Simulation summary

formula, space group, system, measured, theory, remark, result
YbP2O4Cl, "Pmmm, #47", -, -, r2SCAN, the magnetic order is undecided, maximum local moment m_max 0.79 μB; Js 0.06 T; Fermi-level spin polarization magnitude 75 %; magnetic energy difference ΔE = E_other − EFM (lowest-energy other order) 0.0 meV per magnetic atom
CmBO3, "P2_1/m, #11", -, -, r2SCAN+rVV10, -, maximum local moment m_max 6.41 μB; Js 0.00 T; magnetic energy difference ΔE = E_other − EFM (lowest-energy other order) -5 meV per magnetic atom
LaNiHgH2, "P6_3/mmc, #194", -, -, r2SCAN, -, average volume per atom 14.8 Å³/atom
monoclinic lithium manganese(III) oxide, -, -, "LiMnO2 (Pmmn): ordered moment 3.69 μB (for Mn, 11 K, neutron powder diffraction)", r2SCAN+U+rVV10, -, maximum local moment m_max 3.29 μB; Js 0.00 T; magnetic energy difference ΔE = E_other − EFM (lowest-energy other order) -59 meV per magnetic atom
Ca2PdSb, "Cmcm, #63", no spin, -, r2SCAN+rVV10, -, ρ 4.29 g cm⁻³; cohesive energy per atom 3.66 eV atom⁻¹; Fermi-level density of states 0.394 per eV per atom
tetragonal perovskite barium titanate, -, -, band gap 3.4 eV (bulk), HSE06, -, calculated electronic band gap 3.31 eV
ZrTiF6, "Fm-3m, #225", -, volume 17.29 Å³/atom (diffraction), PBE, -, average volume per atom 17.4 Å³/atom
PaOF3, Cc, -, -, DD-r2SCANH with spin-orbit coupling, -, calculated electronic band gap 5.69 eV
Eu3O4Br, "Cmcm, #63", -, -, r2SCAN+rVV10, -, average volume per atom 18.1 Å³/atom
CuFe3Ti4O12, "Im-3, #204", -, -, r2SCAN+U, -, ρ 4.95 g cm⁻³; signed distance to the hull of all other phases (positive above) 156 meV/atom
lead selenide, "P6_3/mmc, #194", -, "PbSe (Fm-3m): cohesive energy 523 kJ/mol, or 2.71 eV per atom (heats of formation); PbSe (cubic, Fm-3m): density 8.15 g/cm³", r2SCAN+rVV10, -, ρ 6.72 g cm⁻³; signed distance to the hull of all other phases (positive above) 158 meV/atom; cohesive energy per atom 3.41 eV atom⁻¹
lithium zinc germanate, "Pc, #7", -, -, AFQMC on the volume (against r2SCAN), -, ΔV/V (AFQMC − DFT) 0.6 %
Cr2AsP3, "C2/m, #12", -, -, r2SCAN, -, E_form -0.37 eV atom⁻¹
La4Sn2BrCl3, "P-3m1, #164", -, -, HSE06, -, calculated minimum vertical gap between the valence and conduction bands 0.62 eV
thallium cadmium chloride, "Pnma, #62", -, -, r2SCAN, -, K0 25 GPa
CsV2F7, "P2/c, #13", -, -, r2SCAN+U, -, E_form -3.21 eV atom⁻¹
Na2NiCl6, "Fm-3m, #225", -, -, PBE, -, E_form -1.01 eV atom⁻¹
Cs2LiMn3F12, R-3m, -, -, r2SCAN, -, ρ 4.04 g cm⁻³; signed distance to the hull of all other phases (positive above) 9 meV/atom; cohesive energy per atom 4.29 eV atom⁻¹
BiIrSe, "R3, #146", -, -, "a Pourbaix diagram (r2SCAN+rVV10, with tabulated energies of ions and oxides)", -, "highest atomic fraction in aqueous or gaseous species (excluding O and H atoms) at pH 7 over the potential range −0.7 to 0.7 V 33 %; volume ratio of oxygen-containing solid products to the parent phase at its least stable potential between −0.7 and 0.7 V at pH 7 0.0; max. ΔG_pbx (pH 7, −0.7 to 0.7 V) 0.40 eV atom⁻¹"
Ruddlesden–Popper Sr2FeO3F, -, -, -, r2SCAN+U+rVV10, -, magnetic moment 0.00 Bohr magnetons per atom
TlAuI2, "P4_2/m, #84", -, -, HSE06, -, calculated electronic band gap 3.61 eV
CsNaSe, "P6_3/mmc, #194", -, CsNaSe (P4/nmm): volume 33.56 Å³/atom (diffraction), PBE, -, average volume per atom 36.7 Å³/atom
NaMnGeO4, "Pnma, #62", -, -, r2SCAN+U+rVV10, -, average volume per atom 11.2 Å³/atom
KNiCuP2, "P4/nmm, #129", -, -, r2SCAN, -, ρ 3.94 g cm⁻³; cohesive energy per atom 3.63 eV atom⁻¹; Fermi-level density of states 0.49 per eV per atom